{"formula": "monoclinic Nd2NiRu", "sg": "P2_1/m", "xc": "DFT-r2SCAN", "modulus of rigidity [GPa]": 22, "E [GPa]": 60}
{"formula": "MnPt7", "sg": "Fm-3m", "case": "(331) surface", "xc": "r²SCAN+rVV10", "surface energy per unit area [J/m^2]": 2.41}
{"formula": "trigonal Na2SO3", "sg": "P-3", "case": "(0001) facet", "xc": "DFT-r2SCAN", "VBM depth below vacuum [eV]": 4.46}
{"formula": "monoclinic Sc2Ti2O7", "sg": "C2/m", "xc": "DFT-HSE06", "computed bandgap [eV]": 5.46}
{"formula": "Sr3Cu2O5", "sg": "Immm", "xc": "DFT-r2SCAN", "volumetric mass density [g/cm³]": 5.59, "energy relative to the most stable decomposition products [meV per atom]": 3, "cohesive energy [eV/atom]": 4.90}
{"formula": "Cu4TeS3", "sg": "Pmn21", "xc": "r²SCAN+rVV10", "net magnetic moment μ [μ_B/atom]": 0.00}
{"formula": "rhombohedral ordered YTe0.2Se0.8", "sg": "R-3m", "xc": "r²SCAN+rVV10", "bulk modulus B_0 [GPa]": 82}
{"formula": "rock-salt GaN", "case": "neutral vacancy on the nitrogen sublattice", "xc": "DFT-r2SCAN", "ΔM_tot per vacancy [Bohr magnetons]": 0.00}
{"formula": "InSbSe", "sg": "P-3m1", "xc": "r²SCANh", "net magnetic moment μ [μ_B/atom]": 0.00}
{"formula": "cubic TiTc2Sb", "sg": "Fm-3m", "xc": "r²SCAN+rVV10", "modulus of rigidity [GPa]": 112, "E [GPa]": 289}
{"formula": "K3O(NO2)", "sg": "I4cm", "xc": "an optimally tuned hybrid", "computed bandgap [eV]": 1.99}
{"formula": "hexagonal InMo3Se3", "sg": "P6_3/m", "xc": "DFT-r2SCAN", "volumetric mass density [g/cm³]": 6.67, "energy relative to the most stable decomposition products [meV per atom]": -4, "cohesive energy [eV/atom]": 4.36}
{"formula": "hexagonal K2HfO3", "sg": "P6_3/mcm", "xc": "DFT-r2SCAN", "modulus of rigidity [GPa]": 43, "E [GPa]": 112}
{"formula": "triclinic Zn8Ti7OsN16", "sg": "P1", "xc": "r²SCANh", "formation enthalpy [eV/atom]": -0.88}
{"formula": "GaVO4", "sg": "I-4", "case": "(100) surface", "xc": "DFT-r2SCAN", "surface energy per unit area [J/m^2]": 0.66}
{"formula": "CrB-type CaSi", "measured": "formation enthalpy = -99.21 kJ/mol, or -0.5141 eV/atom (powder, 298 K, Knudsen effusion mass spectrometry and microbalance)", "xc": "DFT-r2SCAN", "formation enthalpy [eV/atom]": -0.61}
{"formula": "Cd2Sn2As3P", "sg": "C2", "xc": "HSEsol", "net magnetic moment μ [μ_B/atom]": 0.00}
{"formula": "cementite (Fe3C)", "measured": "formation enthalpy = 25.1 kJ/mol (298 K)", "xc": "DFT-r2SCAN", "formation enthalpy [eV/atom]": 0.16}
{"formula": "trigonal SrBi2O6", "sg": "P-31m", "xc": "DD-r²SCANH with spin-orbit coupling", "minimum direct energy gap less the fundamental gap with the dielectric-dependent hybrid DD-r²SCANH [eV]": 0.11}
{"formula": "monoclinic Ba8IrO2", "sg": "C2/m", "xc": "DFT-r2SCAN", "particle elongation (Gibbs–Wulff construction)": 1.27, "flatness of the equilibrium crystal shape": 1.285, "Wulff area fraction of the main facet family [%]": 41, "surface energy weighted by Wulff facet area fractions [J/m^2]": 0.27, "formation energy at a particle size of 5 nm [eV/atom]": -0.976, "sphericity of the Wulff shape": 0.88}
{"formula": "orthorhombic PbGa2O5", "sg": "Cmcm", "xc": "a calculation of effective masses (r²SCAN on HSE06's structure, without spin-orbit coupling)", "magnitude of the exchange splitting of the conduction band edge [eV]": 0.00, "energy of the next band above the CBM at the same k-point, relative to the CBM [eV]": 1.90, "minimum splitting between the top two valence bands near the VBM [eV]": 0.00, "hole effective mass in the lightest direction [m₀]": 0.63, "effective hole mass m_h* along the direction of largest mass [m₀]": 6.05, "magnitude of the exchange splitting of the valence band edge [eV]": 0.00}
{"formula": "tetragonal Cs2HgPtBr6", "sg": "I4/mmm", "xc": "r²SCAN+rVV10", "net magnetic moment μ [μ_B/atom]": 0.00}
{"formula": "trigonal ZnGeTeO6", "sg": "P-31c", "xc": "the study of doping limits (r²SCAN, against HSE06's band edges)", "E_pin(p-type) − E_VBM [eV]": 1.80, "n-type dopability limit below the conduction-band minimum (CBM) [eV]": -0.71}
{"formula": "orthorhombic SrHgSiSe4", "sg": "Ama2", "case": "arsenic substitutional on selenium", "xc": "the study of a defect (r²SCAN+rVV10, along one configuration coordinate)", "HR factor of the defect": 18.3, "width of the acceptor-related luminescence band at room temperature [eV]": 0.36}